crystal; symmetry; case; theory; remark; result; experiment
TaNbCo3Ga; P-6m2; -; PET-OMat-S (machine-learned potential); -; bulk modulus B 196 GPa; -
SnPt2Te6; P-3m1, #164; -2.4% uniaxial strain parallel to [0001]; PBE+D3(BJ); -; "unit-cell parameter a 4.115 Å; c-axis lattice parameter 15.79 Å; calculated density 9.145 g/cm³; average nearest-neighbor distance 2.804 Å; d_min(Te–first shell) 2.708 Å; longest Te bond length in the first coordination shell 3.304 Å"; -
Co3Zn2O8; P63mc, #186; (0001) biaxial strain, ε = -0.5%; SevenNet-0+D3(BJ) (machine-learned potential); -; cell volume per atom 10 A^3/atom; -
TiNb2CN2; P-6m2, #187; -; DFT-PBEsol; -; E_form -1.1 eV/atom; -
Pb4Sn2P2O13; Imm2, #44; in the Pb4Sn2Sb2O13 lattice; DFT-PBE; -; hole conductivity effective mass (directional harmonic mean) 1.250 m_0; -
SnGe2SiO8; Cmm2, #35; -; DFT-PBEsol; -; cell volume per atom 10 A^3/atom; -
BiFeS3; R3m, #160; -; DFT-r2SCAN; -; "mean density of states in a window of roughly ±0.2 eV centred on E_F 0.285 states/eV per atom; spin polarisation in the vicinity of the Fermi level -4.41 %; maximum spin magnetic moment on a single atom 2.762 μB"; -
ScGaN2; P3m1; +3.6% shear strain between [11-20] and [0001]; DFT-PBE; -; hole conductivity effective mass (directional harmonic mean) 0.962 m_0; -
LiCaGaAs2; P3m1; -2.4% biaxial strain in the (0001) plane; SevenNet-l3i5+D3(BJ) (machine-learned potential); -; "ΔE vs. the undeformed cell 6.991 meV/atom; mean in-plane normal stress in the tension-positive convention -2.383 GPa"; -
Li2MnN2; P-3m1, #164; -; DFT-HSE06; -; maximum spin magnetic moment on a single atom 2.803 μB; -
Hf3TiS8; -; sheet, +2% biaxial strain in its plane; HSE06+D3(BJ); -; ionization potential 6.9 eV; -
WMo2Re2S10; -; isolated sheet, under an in-plane biaxial strain of +1.2%; DFT-PBE; -; ionization potential 4.8 eV; -
Al7P2As5; R3m, #160; (0001) biaxial strain, ε = +0.5%; DFT-PBE; -; calculated minimum vertical band gap 1.903 eV; -
CdIn2SiO6; P4/mmm, #123; -; DFT-PBE; -; E_form -0.9 eV/atom; -
Si3C2Ge; Cmc21, #36; -; DFT-PBEsol; -; longest C bond length in the first coordination shell 1.947 Å; -
RuNi; P4/mmm, #123; +3% uniaxial strain parallel to [100]; DFT-PBEsol; -; "c-axis lattice parameter 3.572 Å; calculated density 11.05 g/cm³; average nearest-neighbor distance 2.548 Å; d_min(Ni–first shell) 2.548 Å; longest Ni bond length in the first coordination shell 2.639 Å; average lateral strain -1.068 %"; -
Ag; Im-3m, #229; -; AM05; -; "mean density of states in a window of roughly ±0.2 eV centred on E_F 0.291 states/eV per atom; Fermi-surface average of v_F 13.56 10⁵ m/s"; -
YIn2N3; Immm, #71; -; PET-OMAD-S (machine-learned potential); -; cell volume per atom 13 A^3/atom; -
Y2HfTiO7; Cm, #8; (010) biaxial strain, ε = -3%; LDA+U; -; hole conductivity effective mass (directional harmonic mean) 1.361 m_0; -
2H-WS2; P63/mmc; +1.5% biaxial strain in the (0001) plane; optB88-vdW; -; cell volume per atom 19 A^3/atom; unstrained WS2 (P63/mmc): volume 17.68 Å³/atom (diffraction)
LiInSeTe; I212121, #24; (001) biaxial strain, ε = -0.75%; DFT-PBE; -; calculated minimum vertical band gap 1.400 eV; -
Cd2AsCl; R-3m, #166; -; MACE-MPA-0 (machine-learned potential); -; lowest optical-branch frequency at the BZ center (negative for an imaginary mode) -64.09 cm^-1; -
MgZnO2; P3m1; -; rigid-ion Morse (force field); -; total energy with respect to the Pmmn structure 95.17 meV/atom; -
AlLi; P-6m2, #187; in the AlZn lattice; DFT-PBEsol; -; "average nearest-neighbor distance 2.795 Å; average nearest-neighbor distance at the 12-coordinate Li site 2.797 Å"; -
In4Se3S; P-6m2, #187; -; rev-vdW-DF2; -; E_form -0.5 eV/atom; -
EuBF4Cl; Pmn21, #31; -; PBE+U; -; E_form -3.4 eV/atom; -
Zn3S2Te; P3m1, #156; -; DFT-r2SCAN; -; E_form -0.8 eV/atom; -
InAlN2; P3m1; -; HSEsol; -; calculated minimum vertical band gap 1.547 eV; Al0.5In0.5N (alloy, wurtzite, P63mc): optical gap 2.56 eV (film, sputtered on sapphire, degenerate n-type 10^20-10^21 cm-3, Burstein-Moss shifted)
SnGe2N4; Imma, #74; (001) biaxial strain, ε = +2%; DFT-PBE; -; calculated E_g 0.5 eV; -
ErCoGa5; P4/mmm; -; DFT-PBE; -; cell volume per atom 17 A^3/atom; -
Ru2FeSi; Fm-3m; on the lattice of Ru2GeSi; DFT (LDA); -; "Fermi-surface average of v_F 2.820 10⁵ m/s; spin polarisation in the vicinity of the Fermi level 20.51 %; maximum spin magnetic moment on a single atom 2.671 μB"; unstrained Ru2FeSi (Heusler, L21/B2, Fm-3m): ordered moment 3.7 μB (for Fe, 4.2 K)
MnTe; Fm-3m, #225; (111) biaxial strain, ε = +0.5%; RPBE; not the ground state; cell volume per atom 26 A^3/atom; unstrained MnTe (P63/mmc): volume 26.62 Å³/atom (diffraction)